Calculated properties

We ran r2SCAN meta-GGA on La2IrO6 (lanthanum iridium oxide) (P21/c) and found that its largest atomic magnetic moment is 1.11 μB, its μ_0M_s is 0.00 T and its energetic preference for ferromagnetism over the lowest-lying alternative ordering is -21 meV per magnetic atom.
We ran HSEsol on Zr2FeNiSb2 (zirconium iron nickel antimonide) (I-42d) and found that its largest atomic magnetic moment is 0.99 μB and its μ_0M_s is 0.00 T.
We ran r2SCAN meta-GGA on ScIr2O6 (scandium iridium oxide) (P-31m) and found that its largest atomic magnetic moment is 0.62 μB, its μ_0M_s is 0.00 T, its abs(P(EF)) is 0.00 % and its energetic preference for ferromagnetism over the lowest-lying alternative ordering is -15 meV per magnetic atom.
We ran r2SCAN meta-GGA on VW6O12 (R3) and found that its largest atomic magnetic moment is 1.83 μB, its μ_0M_s is 0.14 T and its energetic preference for ferromagnetism over the lowest-lying alternative ordering is 1 meV per magnetic atom.
When BaCaFeN2 (barium calcium iron nitride) (C2/m) is calculated with r2SCAN meta-GGA, the largest atomic magnetic moment is 2.49 μB, the μ_0M_s is 0.00 T and the energetic preference for ferromagnetism over the lowest-lying alternative ordering is -344 meV per magnetic atom.
We ran r2SCAN meta-GGA on Fe2Co2NiAl (P-3m1) and found that its largest atomic magnetic moment is 3.09 μB, its μ_0M_s is 1.67 T, its abs(P(EF)) is 65 % and its energetic preference for ferromagnetism over the lowest-lying alternative ordering is 106 meV per magnetic atom.
When CoO2 (cobalt oxide) (Pnnm) is calculated with r2SCAN+U, the largest atomic magnetic moment is 0.36 μB, the μ_0M_s is 0.47 T, the abs(P(EF)) is 100 % and the energetic preference for ferromagnetism over the lowest-lying alternative ordering is 26 meV per magnetic atom.
When Co3Mn3Ge2Te4 (P-6m2) is calculated with r2SCAN meta-GGA (remark: the magnetic order is undecided), the largest atomic magnetic moment is 3.76 μB, the μ_0M_s is 0.67 T, the abs(P(EF)) is 9 % and the energetic preference for ferromagnetism over the lowest-lying alternative ordering is 3 meV per magnetic atom.
When RbOsO4 (rubidium osmium oxide) (I41/a) is calculated with r2SCAN meta-GGA, the largest atomic magnetic moment is 0.30 μB, the μ_0M_s is 0.00 T and the energetic preference for ferromagnetism over the lowest-lying alternative ordering is -8 meV per magnetic atom.
When RaNiO3 (radium nickel oxide) (R-3m) is calculated with r2SCAN+U (remark: the magnetic order is undecided), the largest atomic magnetic moment is 0.27 μB, the μ_0M_s is 0.00 T and the energetic preference for ferromagnetism over the lowest-lying alternative ordering is 0.0 meV per magnetic atom.
Experiment gives Rh2MnPb (Fm-3m) a net moment of 1.03 μB/atom. When Rh2MnPb (Fm-3m) is calculated with r2SCAN meta-GGA, the largest atomic magnetic moment is 4.08 μB, the μ_0M_s is 0.91 T and the abs(P(EF)) is 58 %.
In the lab, NaNiO2 (C2/m) shows an ordered moment of 1 μB (monoclinic Jahn-Teller distorted layered structure, powder, for Ni, neutron diffraction). When O'3-NaNiO2 (C2/m) is calculated with r2SCAN meta-GGA (remark: the magnetic order is undecided), the largest atomic magnetic moment is 0.83 μB, the μ_0M_s is 0.30 T and the energetic preference for ferromagnetism over the lowest-lying alternative ordering is 0.0 meV per magnetic atom.
We ran r2SCAN meta-GGA on Gd2Hf4O11 (Cm) and found that its largest atomic magnetic moment is 6.83 μB, its μ_0M_s is 0.00 T and its energetic preference for ferromagnetism over the lowest-lying alternative ordering is -1 meV per magnetic atom.
When intermetallic FeZn (P4/mmm) is calculated with r2SCAN meta-GGA, the largest atomic magnetic moment is 2.73 μB, the μ_0M_s is 1.18 T, the abs(P(EF)) is 38 % and the energetic preference for ferromagnetism over the lowest-lying alternative ordering is 49 meV per magnetic atom.
We ran r2SCAN+rVV10 on K3BaCoHf4O12 (P3m1) and found that its largest atomic magnetic moment is 2.78 μB and its μ_0M_s is 0.00 T.
We ran r2SCAN+rVV10 on BaScSb (barium scandium antimonide) (P4/nmm) and found that its largest atomic magnetic moment is 0.78 μB, its μ_0M_s is 0.23 T, its abs(P(EF)) is 64 % and its energetic preference for ferromagnetism over the lowest-lying alternative ordering is 11 meV per magnetic atom.
We ran r2SCAN+U on brownmillerite-type La2Co2O5 and found that its largest atomic magnetic moment is 2.51 μB, its μ_0M_s is 0.00 T and its energetic preference for ferromagnetism over the lowest-lying alternative ordering is -56 meV per magnetic atom.
We ran HSE06 hybrid DFT on IrO2 (P42/mnm) and found that its largest atomic magnetic moment is 0.44 μB and its μ_0M_s is 0.36 T.
We ran r2SCAN meta-GGA on intermetallic Co4GaAl3 (Im-3m) and found that its largest atomic magnetic moment is 0.65 μB, its μ_0M_s is 0.00 T, its abs(P(EF)) is 0.00 % and its energetic preference for ferromagnetism over the lowest-lying alternative ordering is -8 meV per magnetic atom.
We ran r2SCAN meta-GGA on Ti2Fe3Co3 (P-6m2) and found that its largest atomic magnetic moment is 2.49 μB, its μ_0M_s is 1.14 T, its abs(P(EF)) is 77 % and its energetic preference for ferromagnetism over the lowest-lying alternative ordering is 105 meV per magnetic atom.
We ran r2SCAN+U on La3Co2NbO9 (lanthanum cobalt niobium oxide) (P21/c) and found that its largest atomic magnetic moment is 2.57 μB, its μ_0M_s is 0.00 T and its energetic preference for ferromagnetism over the lowest-lying alternative ordering is -44 meV per magnetic atom.
We ran r2SCAN+U on CaMn2O3 (calcium manganese oxide) (P-3m1) and found that its largest atomic magnetic moment is 4.29 μB, its μ_0M_s is 0.00 T and its energetic preference for ferromagnetism over the lowest-lying alternative ordering is -37 meV per magnetic atom.
When MnB4 (Immm) is calculated with r2SCAN meta-GGA, the largest atomic magnetic moment is 0.75 μB, the μ_0M_s is 0.00 T, the abs(P(EF)) is 0.00 % and the energetic preference for ferromagnetism over the lowest-lying alternative ordering is -19 meV per magnetic atom.
When Mn6Al5Si6 (manganese aluminum silicide) (I4mm) is calculated with r2SCAN+rVV10, the largest atomic magnetic moment is 1.92 μB, the μ_0M_s is 0.06 T and the energetic preference for ferromagnetism over the lowest-lying alternative ordering is 45 meV per magnetic atom.